Simulation summary

compound; symmetry; case; functional; remark; highest zone-center phonon frequency [cm⁻¹]; experimental value
CMo2; P-3m1; +1.5% biaxial strain in the (10-10) plane; PET-OMAD-S (machine-learned potential); without LO-TO splitting; 639; -
BaSnV2O8; P-3m1; -; PBEsol+U; without LO-TO splitting; 962; -
Cs2BaCl4; I4/mmm; -; r2SCAN; without LO-TO splitting; 231; -
Cs4RbCuO2Te; P4/mmm; +1.12% shear strain between [110] and [001]; r2SCAN; without LO-TO splitting; 609; -
BaPdAsO6; P312; -; HSE06; without LO-TO splitting; 705; -
Ta5As2P3; P-6m2; -; PBEsol; without LO-TO splitting; 400; -
AgHg2InSe4; I-42m; -1% biaxial strain in the (001) plane; rev-vdW-DF2; without LO-TO splitting; 192; -
Cu6InAl; P-6m2; -; PET-OMAD-S (machine-learned potential); without LO-TO splitting; 261; -
TaRuNiCu; Pmmm; -2.4% biaxial strain in the (001) plane; PET-OMat-S (machine-learned potential); without LO-TO splitting; 255; -
NiAs-type TiSe; P6_3/mmc; +1% biaxial strain in the (11-20) plane; HISS; without LO-TO splitting; 288; -
Sc6InN7; I4/mmm; -; PET-OMAD-S (machine-learned potential); without LO-TO splitting; 618; -
K2MgH3F; Immm; +2% biaxial strain in the (001) plane, other dimensions held; r2SCAN; without LO-TO splitting; 1129; -
AlAsO4; Cmcm; -; PBEsol; without LO-TO splitting; 916; -
Ag2B2SeTe3; C2; -1.5% biaxial strain in the (001) plane; r2SCAN; without LO-TO splitting; 558; -
NbSi4C5; P3m1; -; MACE-MPA-0 (machine-learned potential); without LO-TO splitting; 833; -
β-GaS; -; +3% uniaxial strain along [11-20]; SevenNet-0+D3(BJ) (machine-learned potential); without LO-TO splitting; 326; unstrained GaS (layered hexagonal, P63/mmc): highest zone-centre phonon 359 cm⁻¹ (Raman spectroscopy)
FePdCu2; P4mm; -2% uniaxial strain along [100]; PBEsol; without LO-TO splitting; 269; -
Ga7P4Sb3; R3m; -; PBEsol; without LO-TO splitting; 357; -
Sc2AlN3; C2/m; -; PET-OMAD-S (machine-learned potential); without LO-TO splitting; 744; -
TaWMo2P4; Fmm2; -; PBEsol; without LO-TO splitting; 439; -
CaFI; P4/nmm; -; r2SCAN; without LO-TO splitting; 340; -
TiV5W2; I4/mmm; -; PBEsol; without LO-TO splitting; 284; -
Na2TlInBr4; P2/m; -1.5% uniaxial strain along [100]; PBEsol; without LO-TO splitting; 152; -
wurtzite AlN; P6_3mc; +1% uniaxial strain along [0001]; PBEsol; without LO-TO splitting; 705; AlN (F-43m): highest zone-centre phonon 646 cm⁻¹ (film, infrared spectroscopic ellipsometry)
InB4N3As2; R3m; -; PBEsol; without LO-TO splitting; 1088; -
LiSnAs; P3m1; -; vdW-DF-C09; without LO-TO splitting; 256; -
Cu3PSe4; P-43m; -; LDA; without LO-TO splitting; 314; -
α-B; R-3m; at 7.5 GPa; PET-OMAD-S (machine-learned potential); without LO-TO splitting; 1188; -
CuF3; R-3c; +1.2% biaxial strain in the (10-10) plane; PET-OMAD-S+D3(BJ) (machine-learned potential); without LO-TO splitting; 559; -
Na2ZrBr6; Fm-3m; -; PBEsol; without LO-TO splitting; 231; -
Cd2SnO4; Pbam; -2.4% biaxial strain in the (100) plane; PBEsol; without LO-TO splitting; 594; -
Cs2PdClBr3; Amm2; -; r2SCAN; without LO-TO splitting; 289; -